Calculated properties

| Crystal | Symmetry | lab value | Method | Volume [Å³/atom] |
|---|---|---|---|---|
| Cd2SSe | P3m1 | - | PET-MAD-S 1.6 (machine-learned potential) | 27.0 |
| CaSiGe | P3m1 | - | PET-OMat-S (machine-learned potential) | 22.5 |
| AlInPSb | Pmm2 | - | r2SCAN | 27.0 |
| SnHfS4 | Imma | - | LDA | 22.2 |
| Cs2FI | P4/mbm | - | SevenNet-l3i5 (machine-learned potential) | 45.0 |
| β-brass (ZnCu) | - | volume 12.77 Å³/atom (diffraction) | optB88-vdW | 12.9 |
| Ni2TlSe2 | I4/mmm | volume 20.04 Å³/atom (diffraction) | PBEsol | 19.1 |
| GeSn7 | P-43m | - | GFN1-xTB (tight binding) | 32.7 |
| VTiO4 | P-421m | - | PBEsol | 10.0 |
| Ta2O5 | Cmmm | Ta2O5 (Pmmm): volume 12.73 Å³/atom (diffraction) | LDA | 13.6 |
| ZnMg5S6 | P31m | - | PBEsol | 22.0 |
| Au3Ag | P-3m1 | - | PBEsol | 17.2 |
| TaAlO4 | Cmmm | TaAlO4 (C2/m): volume 11.73 Å³/atom (diffraction) | SevenNet-0 (machine-learned potential) | 10.6 |
| BaSrRh4Ge4 | C2/m | - | MACE-MPA-0 (machine-learned potential) | 20.9 |
| AgYSi | P-62m | - | PBEsol | 19.3 |
| Al2Ru3Nb | P-3m1 | - | PBE | 14.4 |